First-principles data

At the HSE06 hybrid DFT level, Mg₃Cd₃S₄Se₂ (P3m1, #156) (ε_biax = +3% in the (0001) plane) shows a calculated E_gap of 2.41 eV. At the HSE06 hybrid DFT level, Ca2TiSnPN3 (Pm) (-2.4% biaxial strain in the (001) plane) shows a d_max from Ca to its first coordination shell of 2.786 angstrom and a lattice strain Δd/d0 of the (001) planes of 2.072 %. According to DFT-LDA, CoSb₂O₆ (P-31m, #162) has a calculated E_gap of 0.00 eV. Experimentally, CoSb2O6 (P42/mnm) has an optical gap of 1.82 eV (powder, UV-visible spectroscopy). According to HSE06+D3(BJ), C₂₀H₁₆Cl₄Cu₄As₄ (P-1, #2) has a lowest optical-branch frequency at the BZ center (negative for an imaginary mode) of 26.30 1/cm. At the HSE06+D3 level, C₁₄H₈O₂ (P2₁/c, #14) shows a shortest O–neighbor distance in the first coordination shell of 1.225 angstrom and a d_max from O to its first coordination shell of 1.225 angstrom. At the r2SCAN meta-GGA level, Mn₂Pd₃ (I4/mmm, #139) (up-up-down spin configuration) shows a net magnetization of 0.61 μB/atom. According to HSE06 hybrid DFT, Al₅GaSb₅As (P1, #1) has a calculated E_gap of 1.49 eV. At the r2SCAN meta-GGA level, Hf₂Ni₂GaBi (P-4m2, #115) (at the lattice parameters of Hf₂Pt₂GaBi) shows a VRH shear modulus G of 52.25 GPa, a polycrystalline Young's modulus (Hill) of 123.8 GPa, a C11 of 135.4 GPa, a C12 of 29.43 GPa and a C13 of 29.82 GPa. According to HSE06 hybrid DFT, Zn2GeSn3O6 (Cm) has a calculated E_gap of 1.66 eV. At the M06-SX level, Pb₄SSe₃ (Cmmm, #65) shows a calculated E_gap of 0.91 eV. According to HSE12, MgGa2GeN4 (Pmm2) has a calculated E_gap of 2.69 eV. According to r²SCAN+SOC, Zr₂Ta₃NbN₂ (P4mm, #99) has a density of states within about 0.2 eV of the Fermi energy of 0.613 states/eV per atom. At the DFT-LDA level, Bi₂Pb₂O₇ (Fd-3m, #227) shows a calculated E_gap of 1.84 eV. At the DFT (PBEsol) level, Ru7Co (Fm-3m) (remark: doubtful) shows a VRH shear modulus G of 205.4 GPa, a polycrystalline Young's modulus (Hill) of 511.2 GPa, a C44 of 256.5 GPa, a ν_VRH of 0.244, a longitudinal sound velocity vl (polycrystalline) of 7.045 km/s and a transverse wave speed cT in a polycrystalline solid of 4.097 km/s. At the GW (G0W0@r²SCAN) level, C₂N₄O₄Se₃ (C2/c, #15) (at the lattice parameters of C₂N₄O₄S₃) shows a calculated E_gap of 2.57 eV. At the PBEsol+DMFT level, BaTiRuO₆ (P-31m, #162) shows a highest long-lived on-site d-electron moment in the paramagnetic (PM) phase of 0.411 μB, a largest instantaneous d-electron local moment of 1.724 μB and a ratio of the quasiparticle effective mass to the band mass of 1.124.